{"formula": "OsO2", "sg": "P42/mnm", "xc": "PBE+D3", "length of lattice vector a [Å]": 4.485, "c lattice constant [Å]": 3.200, "experimental value": "a = 4.51, c = 3.19 Å (tetragonal)"}
{"formula": "thenardite (Na2SO4)", "sg": "Fddd", "xc": "PBE", "volume per atom [Å³/atom]": 13.2, "experimental value": "volume 12.67 Å³/atom (diffraction)"}
{"formula": "ferroelectric LiNbO3", "xc": "HSEsol", "elastic tensor component C33 [GPa]": 258, "elastic tensor component C44 [GPa]": 66.6, "elastic tensor component C66 [GPa]": 77.9, "experimental value": "C33 242.4 GPa (single crystal), C44 60 GPa (single crystal), C66 72.8 GPa (single crystal, congruent composition)"}
{"formula": "rock salt CaO", "sg": "Fm-3m", "xc": "RPBE", "bulk modulus B [GPa]": 95, "experimental value": "bulk modulus 112.5 GPa (rock salt, 298 K, adiabatic, from single-crystal elastic constants, ultrasonic pulse)"}
{"formula": "Ti5Ge3", "sg": "P63/mcm", "xc": "OFR2", "formation energy per atom [eV/atom]": -0.73, "experimental value": "formation enthalpy -558 kJ/mol, or -0.723 eV per atom (give or take 0.052, by the third law with an estimated entropy, at 298 K, by Knudsen effusion mass spectrometry)"}
{"formula": "ZnTe", "sg": "F-43m", "xc": "OFR2", "longitudinal elastic wave velocity [km/s]": 3.76, "shear-wave speed [km/s]": 2.07, "Debye temperature [K]": 224, "experimental value": "longitudinal speed of sound 3.8 km/s (298 K), Debye temperature 215 K (zinc blende, effective value from Lamb-Mössbauer factor, 67Zn Mössbauer recoil-free fraction)"}
{"formula": "C15 LaRu2", "xc": "r²SCAN+D3", "volume per atom [Å³/atom]": 18.6, "experimental value": "volume 19.49 Å³/atom (diffraction)"}
{"formula": "cubic SnTe", "xc": "BLYP", "remark": "negative for an imaginary frequency, so the structure is unstable in this method", "transverse optical phonon frequency at the Γ point [1/cm]": -67.5, "experimental value": "zone-centre TO phonon 3.2 meV (rock salt, 4 K)"}
{"formula": "scheelite-type HfGeO4", "xc": "r2SCAN", "computed band gap Eg [eV]": 5.00}
{"formula": "KEuGeS4", "sg": "P21", "xc": "optB86b-vdW", "volume per atom [Å³/atom]": 25.2, "experimental value": "volume 25.33 Å³/atom (167 K, diffraction)"}
{"formula": "rock salt CeS", "xc": "r²SCAN+D4", "remark": "in its own antiferromagnetic order", "net spin moment [μB/atom]": 0.00}
{"formula": "phenakite (Be2SiO4)", "xc": "r²SCANh", "static relative permittivity": 5.8, "experimental value": "static permittivity 6.21 (phenacite, single crystal, at 1 MHz, average over directions, two-terminal with edge corrections)"}
{"formula": "PbCuAsS3", "sg": "Pmn21", "case": "on the r2SCAN structure", "xc": "PBE0", "computed minimum vertical gap between the valence and conduction bands [eV]": 2.38, "experimental value": "band gap 1.33 eV (295 K)"}
{"formula": "zircon-type ScPO4", "sg": "I41/amd", "xc": "optB86b-vdW", "length of lattice vector a [Å]": 6.598, "c lattice constant [Å]": 5.814, "experimental value": "a = 6.574, c = 5.791 Å (diffraction)"}
{"formula": "α-FeP4", "xc": "r²SCAN+D3", "computed band gap Eg [eV]": 1.25, "experimental value": "band gap 0.32 eV (monoclinic, 300 K, thermal gap, twice the resistivity activation energy, resistivity vs temperature)"}
{"formula": "beta-GeS2", "case": "r2SCAN+rVV10 optimized structure", "xc": "G0W0 from r²SCAN, plus r²SCAN's shift by spin-orbit coupling", "computed band gap Eg [eV]": 4.10, "experimental value": "GeS2 (amorphous): optical gap 3.07 eV"}